Computed values

AlSiO3 in P-31m; DFT (PBEsol); reciprocal of the direction-averaged inverse hole effective mass 0.819 m₀; G_VRH 89.38 GPa; modulus of elasticity (Hill average) 225.6 GPa; elastic constant C11 359.9 GPa; elastic constant C12 95.93 GPa; elastic constant C13 74.61 GPa
hexagonal Sr₃Cu₂AgZn₃ in P6̄2c; DFT (r2SCAN); formation energy from the elements -0.1 eV atom⁻¹
tetragonal Pt₄GaSn in P4/mmm; vdW-DF-cx; mean density of states in a window of roughly ±0.4 eV centred on E_F 0.343 states/eV per atom
K2TeBr4 in I4/mmm; PET-MAD-S 1.6 (machine-learned potential); V/N 36 Å³/atom
rhombohedral Pt₂CuIn₄ in R3̄m, palladium-on-platinum substitution, 1 in 8; DFT (PBEsol); mean density of states in a window of roughly ±0.4 eV centred on E_F 0.438 states/eV per atom
trigonal Pt₂ZnGa₂ in P3̄m1, silver-on-platinum substitution, 8.33% Ag; DFT (r2SCAN); mean density of states in a window of roughly ±0.4 eV centred on E_F 0.274 states/eV per atom
monoclinic NbWAl₆(010) surface in C2/m, 9.7 Å film; DFT (PBEsol); γ_surf 1.9 J/m^2
monoclinic GeSi₅(010) surface in P2₁/m, 3.9 Å film, hydrogen-capped; hybrid DFT (HSE06); calculated minimum direct band gap 2.838 eV; surface formation energy with respect to the bulk and H₂ molecules 0.125 J/m^2
Na3LiS4 in C222; DFT (r2SCAN); V/N 26 Å³/atom
rhombohedral KRbSn₂O₃ in R3̄m; DFT-LDA; reciprocal of the direction-averaged inverse hole effective mass 0.200 m₀
CuZrBr6 in C2; r2SCAN+D3(BJ); calculated largest spacing between adjacent energy levels near the Fermi level 2.010 eV; calculated ε(lowest unoccupied) − ε(highest occupied) 0.688 eV
rhombohedral V₂ZnN(112̄0) surface in R3̄m, 4.3 Å film; hybrid DFT (HSE06) (remark: doubtful: it includes the strain energy of another functional's geometry); γ_surf 2.2 J/m^2
chalcopyrite copper gallium selenide in I4̄2d; hybrid DFT (HSE06); calculated largest spacing between adjacent energy levels near the Fermi level 1.370 eV; calculated ε(lowest unoccupied) − ε(highest occupied) 1.370 eV; vs experimental value: band gap 1.7 eV (experimental value quoted from Samanta)
cubic Sr₄TaTi₃O₁₂ in Im3̄m, neutral oxygen monovacancy (next to 2 Ti), 40-atom cell, from the pure elements; DFT (PBEsol); formation enthalpy 6.0 eV
HfTi3C2 in P-3m1, neutral C vacancy (next to 6 Ti), 36-atom cell; r2SCAN+SOC; mean density of states in a window of roughly ±0.4 eV centred on E_F 0.784 states/eV per atom
triclinic Os₄Sb₄Te₃S in P1; DFT (PBEsol); reciprocal of the direction-averaged inverse hole effective mass 0.701 m₀; ΔE_mix vs. P21/c OsSbTe and P21/c OsSbS 43.78 meV per atom